Computed values

compound & symmetry & case & lab value & functional & remark & result \\
\hline
Rh3Co5 & Pmm2 & - & - & BEEF-vdW & doubtful: it includes the strain energy of another functional's geometry & ΔH$_{f}$ 0.1 eV atom⁻¹ \\
Li$_{2}$BaSiO$_{4}$ & I$\bar{4}$2m & -1% biaxial strain in the (100) plane & - & GW (G0W0@HSE06) & - & calculated E$_{g}$ (direct) 7.612 eV; median ħω of optical transitions 13.96 eV \\
Tl$_{2}$RhF$_{6}$ & Fm$\bar{3}$m & -3% uniaxial strain along [110], other dimensions held & - & DFT (PBEsol) & - & density of electronic states g(E) within roughly 0.2 eV on either side of the Fermi level 0.756 states/eV per atom; near-E$_{F}$ spin polarization -85.31 %; highest spin magnetic moment among all atomic sites 0.510 μB; energy relative to the unstrained structure 1.347 meV/atom; uniaxial tensile stress (negative in compression) -1.017 GPa \\
Ge$_{3}$ZnS$_{4}$ & R$\bar{3}$m & on the lattice of Sn3ZnS4 & - & r2SCAN meta-GGA & - & calculated band gap 0.6 eV \\
Sc8Co4SnSb3 & Cm & - & - & PET-OMat-S (machine-learned potential) & - & ΔH$_{f}$ -0.6 eV atom⁻¹ \\
Rb$_{3}$VTe$_{4}$ & I$\bar{4}$3m & - & - & vdW-DF3-opt2 & - & ΔH$_{f}$ -0.7 eV atom⁻¹ \\
alpha-cristobalite SiO2 & P41212 & - & SiO2 (P42/mnm): optical gap = 8.75 eV (single crystal, 290 K, optical absorption threshold) & TPSS & - & calculated E$_{g}$ (direct) 6.163 eV \\
KBa2O6I & R-3 & - & - & HSE06 hybrid DFT & doubtful: the cell's symmetry or starting geometry may have kept it from a lower structure & calculated band gap 4.9 eV \\
cubic ScB$_{12}$ & - & at 6 GPa & - & HSE06 hybrid DFT & - & density of electronic states g(E) within roughly 0.4 eV on either side of the Fermi level 0.065 states/eV per atom \\
Co$_{3}$Ga & Pm$\bar{3}$m & +2% biaxial strain in the (001) plane & - & OFR2 & - & net spin moment 1.0 Bohr magnetons per atom \\
CdPbAs2 & Ama2 & - & - & DFT (PBEsol) & - & volume per atom 30 Å^3/atom \\
BN & F-43m & - & - & v2-sregTM & - & median ħω of optical transitions 12.65 eV \\
Ba$_{2}$ZnO$_{3}$ & P$\bar{3}$m1 & - & Ba2ZnO3 (C2/c): volume = 17.36 Å³/atom (diffraction) & PBEsol+D3(BJ) & - & volume per atom 16 Å^3/atom \\
Cr$_{2}$ZrS$_{4}$ & C2/m & no spin & - & DFT (PBEsol) & - & volume per atom 16 Å^3/atom \\
TaNb2Mo3 & I4/mmm & I4/mmm order with 56% unlike pairs & - & HSE06 hybrid DFT & doubtful: it includes the strain energy of another functional's geometry & ΔH$_{f}$ -0.2 eV atom⁻¹ \\
B20 CoSi & P2$_{1}$3 & +2% uniaxial strain along [111] & - & OFR2 & - & energy relative to the unstrained structure 3.853 meV/atom; uniaxial tensile stress (negative in compression) 6.149 GPa \\